{"compound": "In3Al2P5", "space_group": "Imm2, No. 44", "measured": "In3Al2P5 (alloy, P63mc): band gap 2.23 eV (nanostructure, 300 K, photoluminescence)", "method": "HSEsol", "theoretical minimum direct band gap [eV]": 2.292}